Computed values

| Crystal | Space group | System | Theory | Remark | Atomic volume [Å³ per atom] | experiment |
|---|---|---|---|---|---|---|
| scheelite-type AgTcO4 | - | - | DFT (PBE) | - | 14.6 | volume 13.84 Å³/atom (100 K, diffraction) |
| cubic Pb4Te3Se | Pm-3m | +1% uniaxial strain along [110] | DFT-LDA | - | 30.9 | - |
| rhombohedral InAlO3 | R32 | +0.75% uniaxial strain along [0001] | SevenNet-0 (machine-learned potential) | - | 11.0 | - |
| monoclinic Pb5Se3Te2 | C2/m | -0.8% biaxial strain in the (0001) plane | PET-OMat-S (machine-learned potential) | - | 31.9 | - |
| LaNiSi | I41md | -3% biaxial strain in the (001) plane | DFT (PBEsol) | - | 19.2 | - |
| rhombohedral SrAs2V2O8 | R-3 | - | PBE+U | - | 13.3 | - |
| trigonal Si3C2Ge | P3m1 | - | PET-MAD-S 1.6 (machine-learned potential) | - | 13.1 | - |
| cubic Sc6MgCdC2 | Fm-3m | +1.5% biaxial strain in the (001) plane | DFT (PBEsol) | - | 19.0 | - |
| orthorhombic LiNi3Cu3Sn | Amm2 | - | DFT (PBEsol) | - | 12.2 | - |
| inverse perovskite Sc3InN | - | -0.5% biaxial strain in the (001) plane | DFT (PBE) | - | 17.7 | unstrained Sc3InN (Pm-3m): volume 17.60 Å³/atom (diffraction) |
| monoclinic W2Mo2Se7Te | Pm | - | r2SCAN+D3(BJ) | - | 21.2 | - |
| orthorhombic Ag5CuSn2 | Pmm2 | +0.5% uniaxial strain along [010] | PW91 | - | 18.8 | - |
| tetragonal BaTi2SnS6 | P4/mmm | - | DFT (PBEsol) | - | 21.0 | - |
| cubic Cd2LiGe | F-43m | at 1.5 GPa | r2SCAN meta-GGA | - | 19.0 | - |
| tetragonal Pb2ZrSnO6 | I4/m | at 16 GPa | DFT-LDA | - | 12.5 | - |
| delta-AuSn | P63/mmc | - | MACE-MPA-0 (machine-learned potential) | - | 23.8 | volume 22.35 Å³/atom (diffraction) |
| hexagonal BaSrZr2S6 | P-6m2 | - | DFT (PBE) | - | 25.2 | - |
| Mg2Zn2STe3 | Pm | - | DFT (PBEsol) | - | 27.9 | - |
| cubic PbZrO3 | Pm-3m | - | r2SCAN meta-GGA | - | 14.4 | PbZrO3 (Pbam): volume 14.25 Å³/atom (300 K, diffraction) |
| monoclinic Ta3Nb2C5 | C2/m | -1% biaxial strain in the (001) plane | MACE-MPA-0 (machine-learned potential) | - | 11.2 | - |
| rhombohedral EuPbS2 | R-3m | -1.5% biaxial strain in the (0001) plane | SevenNet-l3i5 (machine-learned potential) | - | 26.2 | - |
| monoclinic TaPO | P21/c | - | DFT (PBEsol) | doubtful: it relaxed to a cell whose proportions differ from the given one's by over 8% | 14.0 | - |
| monoclinic CdZn2O3 | Cm | - | PET-OMat-S (machine-learned potential) | - | 13.8 | - |
| cubic AuAl | Fd-3m | - | MACE-MPA-0 (machine-learned potential) | - | 17.4 | - |
| tetragonal Pb2ZrTiO4S2 | I4mm | - | DFT (PBE) | - | 18.3 | - |
| alpha-Ta | - | at 4 GPa | DFT (PBEsol) | - | 17.3 | Ta (Im-3m) at ambient pressure: volume 18.06 Å³/atom (diffraction) |
| rhombohedral BiSb | R3m | - | DFT-LDA | - | 31.6 | - |
| stannite Cu2HgSnSe4 | I-42m | - | DFT (PBE) | - | 25.6 | volume 24.25 Å³/atom (diffraction) |
| CdZnO2 | Cm | P1 order with 54% unlike pairs | DFT (PBEsol) | - | 13.9 | - |
| tetragonal GeSn5 | I-4m2 | at 1 GPa | MACE-MPA-0 (machine-learned potential) | - | 32.6 | - |
| cubic Mg2ZrSnO6 | Fm-3m | - | DFT (PBEsol) | - | 13.1 | - |
| trigonal Ge6O | P-31m | - | rev-vdW-DF2 | - | 17.8 | - |